compound & symmetry & experiment & theory & remark & calculated band gap [eV] \\
\hline
MgZn2(AsO4)2 & #14 & - & hybrid DFT (HSE06) & - & 4.89 \\
Ba3In2P4 & C2/c & - & an optimally tuned hybrid with spin-orbit coupling & - & 1.88 \\
Ba2V2O7 & P-1 & band gap = 3.09 eV (powder, UV-visible absorption edge) & hybrid DFT (HSE06) & - & 5.15 \\
Na2AgP & #63 & - & hybrid DFT (HSE06) & - & 1.27 \\
Rb3PdO2 & Pnnm & - & hybrid DFT (HSE06) & - & 1.82 \\
La5Bi4Te & Immm & - & r2SCAN+rVV10 & - & 0.00 \\
ZrS3 & #11 & band gap = 1.91 eV & DD-r2SCANH with spin-orbit coupling & - & 2.28 \\
MnIrCl6 & #225 & - & DFT (r2SCAN) & - & 0.00 \\
Ga4SnSb2Se & #121 & - & evGW0 & - & 0.56 \\
Ni2CoO4 spinel & #227 & - & DFT (r2SCAN) & - & 0.00 \\
RuAuBe2 & #225 & - & r2SCAN+rVV10 & - & 0.00 \\
K2MgS2 & #72 & - & hybrid DFT (HSE06) & - & 3.90 \\
NaGaTe2 & I4/mcm & - & DD-r2SCANH with spin-orbit coupling & - & 1.04 \\
ordered ZnTe0.25S0.75 & #31 & - & HSEsol & - & 2.81 \\
chalcopyrite AgAlTe2 & - & band gap = 2.27 eV & an optimally tuned hybrid with spin-orbit coupling & - & 2.30 \\
Ca2Sn3O8 & #12 & - & DFT (r2SCAN) & - & 3.26 \\
Bi2Te4O11 & C2/c & - & r2SCANh & - & 4.08 \\
CuInSeS & I212121 & CuInSeS (I-42d): band gap = 1.25 eV (powder, diffuse reflectance) & hybrid DFT (HSE06) & - & 0.98 \\
NbSbO5 & #9 & - & DD-r2SCANH with spin-orbit coupling & - & 5.27 \\
La2TmSi2 & #127 & - & r2SCAN+rVV10 & 4f levels left out & 0.00 \\
SiTeS & #14 & - & hybrid DFT (HSE06) & - & 2.29 \\
Ba3Zr2O7 & I4/mmm & - & hybrid DFT (HSE06) & - & 4.68 \\
AgMgGaTe3 & C2221 & - & DD-RSH-CAM with spin-orbit coupling & - & 1.96 \\
Al2GeTe & #115 & - & HSEsol & - & 0.93 \\
Cu2SnTe3 & #44 & - & r2SCAN+rVV10 & - & 0.00 \\
beta-SrCN2 & R-3m & - & hybrid DFT (HSE06) & - & 4.36 \\
BaFeO4 & I41/a & - & hybrid DFT (HSE06) & - & 3.05 \\
YCo2SiC & #63 & - & DFT (r2SCAN) & - & 0.00 \\
Sc6MoO12 & #148 & - & r2SCAN+rVV10 & - & 2.81 \\
BeAl2SiN4 & #7 & - & DFT (r2SCAN) & - & 5.75 \\
MgSb2 & I4122 & - & hybrid DFT (HSE06) & - & 1.40 \\
Ga4SnSb2Te & #82 & - & G0W0 with spin-orbit coupling & - & 0.33 \\